HSE06 hybrid DFT run on Ca4PtO6 (R-3c), (11-20)-oriented surface, Ca2O2-terminated, with Ca beneath, from the bulk band edges finished: electron affinity (EA) = 0.6 eV
HSE06 hybrid DFT run on ZrAuIn (F-43m), (3 1 1)-oriented surface, Au-terminated, with Zr beneath, from the bulk band edges finished: electron affinity (EA) = 3.3 eV
HSE06 hybrid DFT run on Nb2RuPdSn2 (I-42d), (001) surface, ending in RuPd over Nb2Sn2, from the bulk band edges finished: electron affinity (EA) = 3.5 eV
HSE06 hybrid DFT run on rock salt NaCl (Fm-3m), (1 1 0)-oriented surface, terminated by half a plane of NaCl, with NaCl beneath, from the bulk band edges finished: electron affinity (EA) = 1.0 eV [experiment: NaCl (Fm-3m): electron affinity 0.5 eV (single crystal, from Ag vacuum threshold minus Ag contact barrier, internal photoemission threshold)]
HSE06 hybrid DFT run on β-copper monoiodide (P-3m1), (01-11)-oriented surface, Cu-terminated, with I beneath, from the bulk band edges finished: electron affinity (EA) = 2.9 eV [experiment: CuI (F-43m): electron affinity 3 eV]
r2SCAN meta-GGA run on double perovskite strontium yttrium ruthenate, (0 1 0)-oriented surface, O-terminated, with O and Sr beneath, from the bulk band edges finished: electron affinity (EA) = 4.5 eV
HSE06 hybrid DFT run on tetradymite-type Sb2Te2Se (R-3m), (01-111)-oriented surface, Te-terminated, with Sb beneath, from the bulk band edges finished: electron affinity (EA) = 4.3 eV
r2SCAN meta-GGA run on Zn2OS (I-42d), (0 0 1)-oriented surface, terminated by half a plane of Zn, with OS beneath, from the bulk band edges finished: electron affinity (EA) = 4.0 eV
HSE06 hybrid DFT run on MgMoN2 (P63/mmc), (0001) surface, ending in half a plane of Mg over N, from the bulk band edges finished: electron affinity (EA) = 1.5 eV
r2SCAN+rVV10 run on SnGeO3 (P2_1/c), (1 1 0)-oriented surface, Sn-terminated, with 2 O beneath, from the bulk band edges finished: electron affinity (EA) = 2.9 eV
r2SCAN meta-GGA run on MgZn2S3 (Imm2), (1 0 0)-oriented surface, MgZn2S3-terminated, with MgZn2S3 beneath, from the bulk band edges finished: electron affinity (EA) = 3.3 eV
HSE06 hybrid DFT run on α-terbium pyrosilicate, (0 0 1)-oriented surface, O-terminated, with O, O and Si beneath, from the bulk band edges (remark: 4f levels left out) finished: electron affinity (EA) = 1.6 eV
HSE06 hybrid DFT run on Na3Th(PO4)(P2O7) (P-1), (0 0 1)-oriented surface, terminated by half a plane of O, with Na beneath, from the bulk band edges finished: electron affinity (EA) = 1.2 eV
r2SCAN+rVV10 run on α-germanium(II) sulfide, (1 0 1)-oriented surface, terminated by half a plane of Ge, with Ge and S beneath, from the bulk band edges finished: electron affinity (EA) = 3.8 eV [experiment: GeS (Pnma): electron affinity 4.11 eV (photoemission ionisation energy minus band gap)]
HSE06 hybrid DFT run on BaMo2O2(P2O7)2 (P21/c), (10-2) surface, ending in O (out of 3 O) over 2 O (out of 3 O) and P, from the bulk band edges finished: electron affinity (EA) = 5.6 eV
HSE06 hybrid DFT run on strontium orthoborate (R-3c), (0001)-oriented surface, BO3-terminated, with 3 Sr beneath, from the bulk band edges finished: electron affinity (EA) = -0.4 eV
HSE06 hybrid DFT run on AgIn5Te8 (P-42m), (1 0 1)-oriented surface, terminated by 2 Te, with 2 In beneath, from the bulk band edges finished: electron affinity (EA) = 4.5 eV
r2SCAN+U run on NbVF6 (P-1), (1 1 0)-oriented surface, F-terminated, with F and F beneath, from the bulk band edges finished: electron affinity (EA) = 4.2 eV
HSE06 hybrid DFT run on Y6ZrO12 (R-3), (21-31)-oriented surface, terminated by 2 O (out of 3 O), with O, 2 O, Y, Y, Y2Zr, Y, Y, 2 O, O, 3 O and 3 O beneath, from the bulk band edges finished: electron affinity (EA) = 4.9 eV
r2SCAN+U run on strontium iron niobate (Fm-3m), (1 0 0)-oriented surface, Sr2O2-terminated, with FeNbO4 beneath, from the bulk band edges finished: electron affinity (EA) = 1.7 eV
r2SCAN meta-GGA run on PdU2S4 (Fdd2), (0 1 1)-oriented surface, S-terminated, with Pd beneath, from the bulk band edges finished: electron affinity (EA) = 4.9 eV
r2SCAN meta-GGA run on Cu10Hg3Zn2Sn5S20 (C2), (2 0 -1)-oriented surface, terminated by S (out of CuS2), with Zn, S, Cu, S, Sn, CuS2, Hg, CuS2, Sn, S, Cu, S, Zn, CuS2 and Sn beneath, from the bulk band edges finished: electron affinity (EA) = 5.5 eV
HSE06 hybrid DFT run on Pr2Be2GeO7 (P-42_1m), (1 0 0)-oriented surface, O-terminated, with Pr beneath, from the bulk band edges (remark: 4f levels left out) finished: electron affinity (EA) = 0.4 eV
HSE06 hybrid DFT run on rhombohedral BaBiO3 (R-3), (0001) surface, ending in half a plane of Bi over BaO3, from the bulk band edges finished: electron affinity (EA) = 3.2 eV